Computed values

| crystal | symmetry | system | expt. | functional | cell volume per atom [Å3/atom] |
|---|---|---|---|---|---|
| silver indium aluminum fluoride (AgIn2AlF6) | Fm-3m | - | - | LAK | 15.7 |
| SiSe2 | I-42d | +2.4% biaxial strain in the (001) plane | unstrained SiSe2 (Ibam): volume = 28.25 Å³/atom (diffraction) | WC | 25.8 |
| indium gallium aluminum phosphide (InGaAl3P5) | Imm2 | (001) biaxial strain, ε = -1% | - | DFT-PBEsol | 21.1 |
| In4GaP3Sb2 | Imm2 | - | - | PET-OMat-S (machine-learned potential) | 29.0 |
| potassium chloride (KCl2) | C2/m | - | - | DFT-r2SCAN | 32.0 |
| magnesium iridium phosphide (MgIrP) | P-6m2 | - | - | TM | 16.1 |
| Mg2SiS4 | Fd-3m | - | - | optB88-vdW | 19.3 |
| SrGeP | P4/nmm | - | - | DFT-r2SCAN | 26.3 |
| yttrium aluminum gallium selenide (Y6AlGaSe4) | C2/m | (001) biaxial strain, ε = +1.5% | - | PET-OMAD-S (machine-learned potential) | 24.3 |
| barium magnesium nitride (BaMg2N2) | P-3m1 | - | - | SCAN | 15.8 |
| gold indium tin antimonide (Au2In2SnSb) | R3m | - | - | PET-OMAD-S (machine-learned potential) | 24.3 |
| rhombohedral tricalcium silicate | - | - | volume = 13.10 Å³/atom (diffraction) | DFT-r2SCAN | 13.6 |
| Pd-Ni-Ag-In compound PdNiAgIn2 | P3m1 | pressure: 4 GPa | - | MACE-MPA-0 (machine-learned potential) | 18.0 |
| wurtzite HgS | P63mc | - | HgS (F-43m): volume = 25.05 Å³/atom (diffraction) | DFT-r2SCAN | 26.1 |
| Ta2NbSi3C6 | P3m1 | - | - | r2SCAN-L | 12.3 |
| Sr6SiGeO2 | Imm2 | - | - | PET-OMAD-S (machine-learned potential) | 24.9 |
| La-Cd compound LaCd5 | P6/mmm | - | - | DFT-HSE06 | 24.6 |
| tetrafluorosilane (SiF4) | I-43m | pressure: 4 GPa | SiF4 (I-43m) at ambient pressure: volume = 15.83 Å³/atom (diffraction) | rVV10 | 12.6 |
| Pt3Al | Pm-3m | - | - | rSCAN | 14.8 |
| CsNaHgS2 | I-4m2 | - | - | DFT-PBEsol | 27.0 |
| Pd-Pt-Ag compound Pd4PtAg4 | I4/mmm | - | - | DFT-HSE06 | 16.0 |
| titanium zinc silicide (TiZnSi) | Cmcm | - | - | HSE12 | 15.0 |
| In4GaP2Sb3 | R3m | +2% biaxial strain in the (0001) plane | - | DFT-HSE06 | 30.8 |
| Ti4C2SbTe | P-6m2 | - | - | DFT-r2SCAN | 15.0 |